Computed values

NbAl2KO6 [C2/m, No. 12]; r2SCAN+D3(BJ); calculated band-gap energy 3.80 eV
SnZrO4 [Cmmm, No. 65], 1/1 SL; evGW0@r2SCAN; calculated band-gap energy 4.26 eV
BeHgCdTe3 [Imm2]; PBEsol; calculated band-gap energy 0.61 eV
As2CuO4 [P4/ncc, No. 130]; PBEsol+DMFT (remark: not the ground state); calculated band-gap energy 2.62 eV
TiSi4C5 [I-4m2, No. 119]; r²SCAN; calculated band-gap energy 1.29 eV
TiAgZnCd [P4mm], on the lattice of TiAgZnIn; HISS; calculated band-gap energy 0.00 eV
AlZn2 [Cmcm, No. 63]; HSE06; calculated band-gap energy 0.00 eV
SrIn2O4 [Pnma], -3% biaxial strain in the (010) plane, other dimensions held; M05; calculated band-gap energy 4.80 eV; vs expt.: unstrained SrIn2O4 (tunnel structure, Pnma): band gap = 3.6 eV
Cd3Hg3S5Se [P3m1, No. 156]; TASK; calculated band-gap energy 0.67 eV
wolframite-type MoMgO4 [P2/c, No. 13], biaxially strained by -2.4% in the (001) plane; HISS; calculated band-gap energy 4.66 eV; vs expt.: MoMgO4 (C2/m): optical gap = 4.97 eV (the energy at which the edge's Urbach tails converge, from 100 to 500 K, by optical absorption, on a single crystal)
Al2CaB2O7 [R32, No. 155], P = 2 GPa; HSE06; calculated band-gap energy 6.57 eV
CuPt-ordered Ga2PAs [R3m], +1% biaxial strain in the (0001) plane, other dimensions held; TASK; calculated band-gap energy 1.97 eV; vs expt.: unstrained Ga2PAs (alloy, F-43m): band gap = 2.0 eV (300 K)
Mg2V2O7 [C2/m], -1% biaxial strain in the (100) plane; EV93; calculated band-gap energy 2.74 eV
InKSe2 [I-4m2, No. 119], constrained to the KInS2 lattice; PBEsol; calculated band-gap energy 1.09 eV; vs expt.: InKSe2 (C2/c): band gap = 2.71 eV (film, UV/visible spectroscopy)
BaSb2Al2O7 [R32, No. 155], under uniaxial strain of -1.2% in the [11-20] direction; HSE06; calculated band-gap energy 4.43 eV
Ta2Ba2O7 [Imma, No. 74], strained +3.6% in shear between [001] and [010]; PBEsol; calculated band-gap energy 3.04 eV
Zr2TiNi [P4mm]; mBEEF; calculated band-gap energy 0.00 eV
4H hexagonal Ag, +2.4% [11-20] uniaxial strain, lateral dimensions fixed; HISS; calculated band-gap energy 0.00 eV; vs expt.: unstrained Ag (Fm-3m): band gap = 0 eV (a metal, no gap)
SnCu2BaS3Se [P1, No. 1]; evGW@r2SCAN; calculated band-gap energy 2.12 eV; vs expt.: SnCu2BaS3Se (P31): band gap = 1.8 eV
SO2Cl2 [Fdd2, No. 43], P = 2 GPa; HSE06+D3 (remark: doubtful: it relaxed to a cell whose proportions differ from the given one's by over 8%); calculated band-gap energy 5.89 eV
γ-TeO2 [P2_12_12_1, No. 19], under uniaxial strain of -1.2% in the [100] direction; r2SCAN+rVV10; calculated band-gap energy 3.48 eV; vs expt.: unstrained TeO2 (amorphous): optical gap = 3.44 eV
TiCdBr6 [R-3, No. 148]; DD-r2SCANH; calculated band-gap energy 2.55 eV
GaZn3ScSe6 [R3m, No. 160]; TPSSh; calculated band-gap energy 0.26 eV
Y2Ir3Zn [R-3m]; HSE06; calculated band-gap energy 0.00 eV